{"formula": "rock salt HfN", "sg": "Fm-3m", "xc": "PBE", "density of states within about 0.2 eV of the Fermi energy [states/eV per atom]": 0.310, "mean Fermi speed [10⁵ m/s]": 10.70, "Voigt–Reuss–Hill shear modulus [GPa]": 159.7, "Hill-averaged Young's modulus [GPa]": 400.8, "c11 [GPa]": 595.2, "c12 [GPa]": 111.0, "expt.": "shear modulus 202 GPa (cubic), Young's modulus 420 GPa (ceramic, 298 K, stoichiometric, porosity unknown), C11 679 GPa (rock salt), C12 119 GPa (295 K, neutron scattering)"}
{"formula": "β-Si3N4", "xc": "r²SCAN", "formation enthalpy [eV per atom]": -1.28, "expt.": "formation enthalpy -828 kJ/mol (powder, 298.15 K, fluorine combustion calorimetry)"}
{"formula": "TaSiC2", "sg": "P63mc", "xc": "PBEsol", "unit cell dimension a [Å]": 3.190, "lattice constant c [Å]": 11.05, "crystal density [g/cm^3]": 7.949, "average distance from each atom to its closest neighbor [Å]": 1.956, "d_min(C–first shell) [Å]": 1.924, "longest C bond length in the first coordination shell [Å]": 2.154}
{"formula": "Cd2GaNbO6", "sg": "P4/mmm", "xc": "PBE", "V/N [A^3/atom]": 12.3}
{"formula": "CsCoTe2O8", "sg": "C2/m", "xc": "PBE+U", "unit cell dimension a [Å]": 9.603, "lattice constant b [Å]": 5.734, "lattice constant c [Å]": 9.173, "β (conventional cell) [deg]": 90.30}
{"formula": "Li4CaCdGe2", "sg": "R-3m", "case": "(0001) in-plane biaxial strain of +2%", "xc": "SevenNet-0 (machine-learned potential)", "V/N [A^3/atom]": 18.4}
{"formula": "Co4N", "sg": "Pm-3m", "case": "in the unit cell of Mn4N", "xc": "SevenNet-l3i5 (machine-learned potential)", "Voigt–Reuss–Hill shear modulus [GPa]": 45.00, "Hill-averaged Young's modulus [GPa]": 125.5, "c11 [GPa]": 261.1, "c12 [GPa]": 165.2, "c44 [GPa]": 43.15}
{"formula": "HfSn3O8", "sg": "Pmmm", "xc": "r²SCAN", "hole effective mass m_h* harmonically averaged over directions [m0]": 1.546}
{"formula": "PtPdGeSi", "sg": "Pm", "case": "+0.8% [100] uniaxial strain", "xc": "PBEsol", "density of states within about 0.2 eV of the Fermi energy [states/eV per atom]": 0.276, "strain-induced change in total energy [meV per atom]": 0.373, "σ (uniaxial, tension positive) [GPa]": 1.118}
{"formula": "Zn2SSe", "sg": "P-4m2", "xc": "PBE", "crystal density [g/cm^3]": 4.606, "average distance from each atom to its closest neighbor [Å]": 2.399, "unit cell dimension a [Å]": 3.950, "lattice constant c [Å]": 5.586, "mean Zn-site bond distance (CN = 4) [Å]": 2.420}
{"formula": "Pb2AsTaO6", "sg": "Amm2", "case": "uniaxially strained by +2% along [001], zero transverse strain", "xc": "PBEsol", "strain-induced change in total energy [meV per atom]": 0.829, "σ (uniaxial, tension positive) [GPa]": 1.253}
{"formula": "SnSSe", "sg": "P3m1", "case": "-1.2% [1-100] uniaxial strain", "xc": "PBE+D3(BJ)", "average electron effective mass [m0]": 0.32}
{"formula": "MnCoNi6", "sg": "R-3m", "case": "at 8 GPa", "xc": "PBEsol", "unit cell dimension a [Å]": 3.882, "lattice constant c [Å]": 19.00, "crystal density [g/cm^3]": 9.364, "average distance from each atom to its closest neighbor [Å]": 2.364, "d_min(Mn–first shell) [Å]": 2.380, "longest Mn bond length in the first coordination shell [Å]": 2.381}
{"formula": "L12 Pd3Sn", "sg": "Pm-3m", "xc": "MS2", "V/N [A^3/atom]": 15.7, "expt.": "volume 15.71 Å³/atom (diffraction)"}
{"formula": "KMgAs", "sg": "P4/nmm", "case": "(100) in-plane biaxial strain of +3%, no out-of-plane cell relaxation", "xc": "PET-OMAD-S (machine-learned potential)", "strain-induced change in total energy [meV per atom]": 8.971, "average in-plane stress (tensile positive) [GPa]": 1.655}
{"formula": "Ni3TeO6", "sg": "R3", "case": "spins alternating (10-10) planes", "xc": "r²SCAN", "crystal density [g/cm^3]": 6.417, "average distance from each atom to its closest neighbor [Å]": 1.970}
{"formula": "Ge2SeTe", "sg": "R-3m", "xc": "PBEsol", "unit cell dimension a [Å]": 4.060, "lattice constant c [Å]": 19.82, "crystal density [g/cm^3]": 6.195, "average distance from each atom to its closest neighbor [Å]": 2.837}
{"formula": "alpha-quartz SiO2", "sg": "P3121", "case": "(0001) in-plane biaxial strain of +2.4%", "xc": "PBEsol", "(0001) out-of-plane strain [%]": -0.318}
{"formula": "LaRu3As2", "sg": "P6/mmm", "case": "(0001) in-plane biaxial strain of -1.6%", "xc": "PBEsol", "V/N [A^3/atom]": 16.8}
{"formula": "CoPd3Cu2Sn6", "sg": "P-3m1", "case": "uniaxially strained by -3% along [0001], zero transverse strain", "xc": "PBE", "remark": "doubtful: the average over energy may be far from the value at the Fermi level itself, and can even change the other way", "density of states within about 0.4 eV of the Fermi energy [states/eV per atom]": 0.481}
{"formula": "Ti4CN", "sg": "I-4m2", "case": "+1% biaxial strain in the (001) plane", "xc": "PBEsol", "unit cell dimension a [Å]": 4.199, "lattice constant c [Å]": 8.752, "crystal density [g/cm^3]": 4.681, "average distance from each atom to its closest neighbor [Å]": 2.048, "d_min(Ti–first shell) [Å]": 2.036, "longest Ti bond length in the first coordination shell [Å]": 2.105}
{"formula": "PdSe2", "sg": "Pa-3", "xc": "PBE", "bulk modulus K [GPa]": 84}
{"formula": "La3FeAl2O9", "sg": "P-3m1", "xc": "PBE", "remark": "doubtful", "density of states within about 0.4 eV of the Fermi energy [states/eV per atom]": 0.370, "degree of spin polarisation around E_F [%]": -30.27}
{"formula": "LaFe2", "sg": "Fd-3m", "case": "spin-unpolarized", "xc": "PBEsol", "remark": "doubtful", "energy relative to the ferromagnetically initialized state [meV per Fe atom]": 280.0}
{"formula": "CuInW2O8", "sg": "P2", "case": "uniaxially strained by +2% along [001], zero transverse strain", "xc": "PBE", "strain-induced change in total energy [meV per atom]": 3.470, "σ (uniaxial, tension positive) [GPa]": 4.510}
{"formula": "CdSnO3", "sg": "R32", "xc": "PBEsol", "V/N [A^3/atom]": 13.0}
{"formula": "Cd2SeTe", "sg": "R-3m", "xc": "PET-MAD-S 1.6 (machine-learned potential)", "V/N [A^3/atom]": 25.5}
{"formula": "GeSiO4", "sg": "P21/c", "xc": "PBE", "theoretical bandgap energy [eV]": 2.65}
{"formula": "Bi3AsSeSTe4", "case": "nanosheet, in the unit cell of Bi3SbSeSTe4", "xc": "PBEsol", "theoretical bandgap energy [eV]": 0.65}
{"formula": "In3AlAs4", "sg": "R3m", "case": "(0001) in-plane biaxial strain of -2.4%", "xc": "PET-MAD-S 1.6 (machine-learned potential)", "V/N [A^3/atom]": 26.1}
{"formula": "LiCo6Bi4", "sg": "P-6m2", "xc": "PBE", "remark": "doubtful: the average over energy may be far from the value at the Fermi level itself, and can even change the other way", "density of states within about 0.4 eV of the Fermi energy [states/eV per atom]": 1.026}
{"formula": "YScInN3", "sg": "P3m1", "case": "-3% [0001] uniaxial strain", "xc": "LDA", "average electron effective mass [m0]": 0.49}